1. BeIn<sub>2</sub>SiO<sub>6</sub> in P2<sub>1</sub>/c: r²SCAN formation energy per atom -2.38 eV atom⁻¹
2. Cu2Mo4O13 in P-1: r²SCAN formation energy per atom -1.80 eV atom⁻¹
3. YSc2Ru5Si in R-3m: r²SCAN formation energy per atom -0.51 eV atom⁻¹
4. Co5NiPt2 in P2/m: r²SCAN formation energy per atom -0.06 eV atom⁻¹
5. Ti<sub>5</sub>B<sub>2</sub>O<sub>3</sub> in Cmmm: r²SCAN formation energy per atom -1.95 eV atom⁻¹
6. MgAl<sub>4</sub>As<sub>4</sub>Te in Pmn2<sub>1</sub>: r2SCAN+rVV10 formation energy per atom -0.65 eV atom⁻¹
7. ThGe in P6<sub>3</sub>/mmc: r²SCAN formation energy per atom -0.74 eV atom⁻¹
8. Pr<sub>3</sub>SbSe<sub>3</sub> in C2: r2SCAN+rVV10 formation energy per atom -1.98 eV atom⁻¹
9. Be8Ge8BiP15 in P1: r2SCANh formation energy per atom -0.26 eV atom⁻¹
10. B1 MgO: HSE formation energy per atom -2.80 eV atom⁻¹; vs observed: formation enthalpy = -3.118 eV/atom (298 K, Kubaschewski thermochemical tables)
11. Sc<sub>2</sub>Hf<sub>3</sub>Co<sub>3</sub>Cu<sub>2</sub>Sn<sub>2</sub>Sb<sub>3</sub> in R3m: r²SCAN formation energy per atom -0.64 eV atom⁻¹
12. AgGa<sub>3</sub>Te<sub>5</sub> in P2<sub>1</sub>3: r2SCAN+rVV10 formation energy per atom -0.21 eV atom⁻¹
13. Ni<sub>4</sub>GeSi in P2<sub>1</sub>/m: r²SCAN formation energy per atom -0.39 eV atom⁻¹
14. CdZn<sub>3</sub>TeSe<sub>3</sub> in R3m: r2SCAN+rVV10 formation energy per atom -0.70 eV atom⁻¹
15. La<sub>2</sub>Ni<sub>3</sub>CuSb<sub>4</sub> in P-4m2: r²SCAN formation energy per atom -0.72 eV atom⁻¹
16. ScTiSb in P-62m: r2SCAN+rVV10 formation energy per atom -0.77 eV atom⁻¹